DFT results

[DFT (r2SCAN)] Ag4AlGa3Te8 (silver aluminum gallium telluride) in P1, No. 1: theoretical direct gap E_g,dir = 0.974 eV
[hybrid DFT (HSE06)] AgInS2 (silver indium sulfide) in Pna2_1, No. 33: theoretical band gap = 1.65 eV [measured: band gap = 1.98 eV (300 K, polarized electroreflectance)]
[optPBE-vdW] LiGe2P3 in Cc: cell volume per atom = 21.0 Å3/atom
[LDA (VWN)] ZrPt2S4Se2 in P3m1, No. 156 (remark: doubtful: the gap is so narrow that the bands may be inverted): orientationally averaged effective hole mass (harmonic average) = 1.071 m_e
[GW (G0W0 from r2SCAN)] C14H20CuF12N2O2 in P2/c, No. 13, pressure: 1.5 GPa: theoretical band gap = 5.05 eV
[PET-OMat-S (machine-learned potential)] MgPb2SnS4 (magnesium lead tin sulfide) in C2/m, No. 12: frequency of the lowest Γ-point optical mode (negative values denote imaginary frequencies) = 47.58 cm^-1
[DFT (r2SCAN)] Co-Ag-Al compound CoAg5Al in I4mm, No. 107: magnetic moment = 0.27 μ_B/atom
[TM] CuO (copper oxide) in P6_3mc, No. 186: theoretical band gap = 0.00 eV
[DFT (LDA)] Ca-Al-Ga compound Ca2Al3Ga5 in C222, No. 21: average DOS within approximately ±0.2 eV of the Fermi level = 0.257 states/eV per atom
[MACE-MPA-0 (machine-learned potential)] Y2BiO2 (yttrium bismuth oxide) in I4/mmm, No. 139, +2.4% uniaxial deformation along [100]: ΔE vs. the undeformed cell = 2.387 meV per atom, uniaxial stress σ (positive in tension) = 1.594 GPa
[hybrid DFT (HSE06)] Sr3CdSb2O9 in P-3m1, No. 164: theoretical density = 6.146 g/cm3, average nearest-neighbour interatomic distance = 2.150 Å, lattice parameter along the a axis = 5.764 Å, lattice parameter c = 7.163 Å, ⟨d_NN⟩ (Cd site, 6-fold coordination) = 2.195 Å
[rSCAN] Mg4HgPbSe4Te2 in Cm, No. 8, (010) plane strained biaxially by +3%, remaining dimensions unchanged: conduction-band effective mass = 0.26 m_e
[MS0] MnP-type WP, +1.5% uniaxial deformation along [010]: average DOS within approximately ±0.2 eV of the Fermi level = 0.375 states/eV per atom
[hybrid DFT (HSE06)] Fe-Co-Ga compound Fe5Co6Ga in Cmmm, No. 65: average DOS within approximately ±0.4 eV of the Fermi level = 0.135 states/eV per atom, spin polarisation in the vicinity of the Fermi level = 80.07 %, largest atomic spin magnetic moment = 3.244 μB
[mBEEF] Al8P2As4BiSb in I-42m, on the lattice of Ga8P2As4BiSb: theoretical direct gap E_g,dir = 1.365 eV
[DFT-PBEsol] NbMoTi2O8 (niobium molybdenum titanium oxide) in C222, No. 21: magnetic moment = 0.21 μ_B/atom